First-principles data

| crystal | space group | expt. | theory | mean atomic volume [Å3/atom] |
|---|---|---|---|---|
| Na2CuP | P63/mmc | Na2CuP (Cmcm): volume = 20.05 Å³/atom (diffraction) | HSE06 | 18.5 |
| Mg2Pt2Ga | Immm | - | PBE | 17.8 |
| LaYCl₃ | C2/m, monoclinic | - | HSEsol | 28.0 |
| Rh₄Ga | I4/m, tetragonal | - | PBE | 14.1 |
| LiIn₂AlF₆ | Fm-3m, cubic | - | r2SCAN | 13.4 |
| Ta₃ReOs₄B₂ | P4/mbm, tetragonal | - | PBE | 13.8 |
| Cs₂SbF₅ | I4mm, tetragonal | - | HSE06 | 25.1 |
| MnPdGe | Ima2, orthorhombic | MnPdGe (P-62m): volume = 15.17 Å³/atom (diffraction) | r2SCAN | 15.4 |